We ran GW (G0W0@r²SCAN) on CuNbO₃ (space group P2₁/c, no. 14) and found that its calculated smallest direct band-gap energy Eg,dir is 1.61 eV, its calculated E_gap with SO coupling is 1.46 eV and its calculated minimum vertical band gap in the presence of SOC is 1.57 eV. In the lab, CuNbO3 (C2/m) shows a smallest direct gap of 2.09 eV (powder, diffuse reflectance). In the lab, CuNbO3 (phase not stated) shows a band gap of 2.0 eV (approximate).
We ran HSE06 + SOC on p-type conduction in Al₆O₁₁Sr₂ (space group Pnnm, no. 58) (remark: The holes are so heavy that they may hop rather than move in bands, which the calculation assumes) and found that its thermopower at 900 K for a doping level of 1e+18 cm⁻³ is 734 μV K⁻¹, its thermopower at 900 K for a doping level of 1e+19 cm⁻³ is 535 μV K⁻¹, its thermopower at 900 K for a doping level of 1e+20 cm⁻³ is 336 μV K⁻¹ and its thermopower at 900 K for a doping level of 1e+21 cm⁻³ is 132 μV K⁻¹.
We ran r²SCAN+rVV10 on Cd₂MgSe₃ (space group Imm2, no. 44) and found that its square root of the a-axis mean-square displacement of Mg at 298 K is 0.134 Å, its rms displacement of Mg along the b axis at 298 K is 0.132 Å, its u_rms of Mg along c at 298 K is 0.138 Å, its square root of the a-axis mean-square displacement of Cd at 298 K is 0.146 Å, its rms displacement of Cd along the b axis at 298 K is 0.144 Å and its u_rms of Cd along c at 298 K is 0.153 Å.
When a hafnium-on-titanium antisite in ordered Hf₀.₅Ti₀.₅O₂ (space group P1̄, no. 2) (in the growth regime where the defect forms most readily) is calculated with r²SCAN with HSE06 band edges (remark: further charges may be stable), the defect formation enthalpy with the Fermi energy at midgap is 0.37 eV.
We ran r2SCAN on Al₃FeIr₄ (space group P4/mmm, no. 123) and found that its universal anisotropy index (5G_V/GR + KV/KR − 6) is 0.41.
When the Mössbauer signal from 197Au nuclei in Au₂Mg₄Pt (space group R3̄m, no. 166) is calculated with r2SCAN, the Au quadrupole splitting is -0.67 mm/s, the electric field gradient Vzz at Au is -6.27 ×10²¹ V/m² and the quadrupole asymmetry parameter for gold is 0.00.
We ran r²SCAN with HSE06 band edges on interstitial H in Ba4Sn3O10 (space group I4/mmm) (in the growth that favours it most) and found that its defect formation enthalpy with the Fermi energy at midgap is -0.14 eV.
When BaPt₂Y (space group P4/mmm, no. 123) is calculated with r2SCAN, the electric field gradient Vzz at Pt is -3.81 ×10²¹ V/m² and the quadrupole asymmetry parameter for platinum is 0.00.
When a cobalt substitutional on tantalum in O₅TaV (space group P2₁/c, no. 14) (on the 4e position, fractional coordinates 0.06, 0.25, 0.36) is calculated with r²SCAN with HSE06 band edges, the E(2+/-) - E_VBM is 1.23 eV and the E_CBM - E(2+/-) is 2.37 eV.
We ran r²SCAN with HSE06 band edges on a niobium substitutional on titanium in Mg₃N₄SrTi (space group I4₁/a, no. 88) and found that its classical barrier for nonradiative hole capture in charge state 0 is 1.61 eV.
We ran r2SCAN on Sc5Au2 (space group Ibam) and found that its electric field gradient Vzz at Au is 15.5 ×10²¹ V/m², its quadrupole asymmetry parameter for gold is 0.62, its absolute value of eQV_zz/h at the gold nucleus is 205 MHz and its highest nuclear quadrupole resonance frequency of gold is 109 MHz.
When a potassium-on-sodium antisite in KNaNdO₅Ta (space group P4/nmm, no. 129) (in the growth regime where the defect forms most readily) is calculated with r²SCAN with HSE06 band edges (remark: further charges may be stable), the defect formation enthalpy with the Fermi energy at midgap is 0.54 eV.
When BiCa₂EuNa₃Sb₂ (space group Amm2, no. 38) is calculated with r²SCAN+U, the paramagnetic Curie temperature θp is -3.5 K.
We ran r²SCAN+rVV10 with HSE06 band edges on ScRh₃ (111) [Pm3̄m]/SrMg₂Bi₂ (0001) [P3̄m1] (remark: this method failed a lab check: a barrier's change between two metals on one substrate) and found that its hole barrier height is 0.24 eV.
When IrO₃Sr (space group R3̄c, no. 167) is calculated with r2SCAN, the electric field gradient Vzz at Ir is 6.93 ×10²¹ V/m² and the quadrupole asymmetry parameter for iridium is 0.00.
When mobile electrons in Ba₂Bi₂Sr (space group Cmc2₁, no. 36) is calculated with r²SCAN + SOC (remark: The undoped crystal's own electrons and holes change the coefficient by 10 μV/K or more up to 10¹⁸ per cm³ at 900 K, and the second set's often at heavier doping and lower temperature too. Those values hang on the gap, and on giving electrons and holes the same relaxation time. r2SCAN usually makes a gap too narrow. HSE06 gives these bands a gap of 0.88 eV), the maximum S²σ/τ at 600 K is 9.0 ×10¹⁰ W/(m K² s).
We ran HSE06 on coulsonite (FeO₄V₂) and found that its formation energy is -2.5 eV atom⁻¹.
When half-Heusler HfPdSn is calculated with r2SCAN, the hole-polaron mass m_pol is 0.66 m0.
We ran r2SCAN on V2NiAu (space group P4/mmm) and found that its electric field gradient Vzz at Au is -11.4 ×10²¹ V/m², its quadrupole asymmetry parameter for gold is 0.00, its absolute value of eQV_zz/h at the gold nucleus is 151 MHz and its highest nuclear quadrupole resonance frequency of gold is 75.4 MHz.
When FeNiPt2 (space group Pmmm) is calculated with r²SCAN + SOC, the m_orb(Fe) for M ∥ b is 0.064 μB, the m_orb(Pt) for M ∥ b is 0.083 μB, the local orbital moment on Fe for spin quantisation along the c axis is 0.084 μB, the local orbital moment on Ni for spin quantisation along the c axis is 0.041 μB and the local orbital moment on Pt for spin quantisation along the c axis is 0.091 μB.
When NiOSSn (space group P1̄, no. 2) is calculated with r2SCAN, the magnitude of the Ni spin magnetic moment with spin-orbit coupling is 1.29 μB.
When Ag3CoF7 (space group P1) is calculated with r²SCAN+U, the ⟨V_Bader⟩(Ag) is 17.9 Å3, the ⟨V_Bader⟩(Co) is 7.3 Å3 and the ⟨V_Bader⟩(F) is 12.8 Å3.
When VMn5Ga2 (space group I4/mmm) is calculated with r²SCAN + SOC, the μ₀H_K is 1.0 T.
When Li₂O₇Ru₂Sr (space group I4/mmm, no. 139) is calculated with r²SCAN + SOC, the local orbital moment on Ru for spin quantisation along the c axis is -0.022 μB and the orbital moment μL of Ru with magnetisation parallel to [110] is -0.019 μB.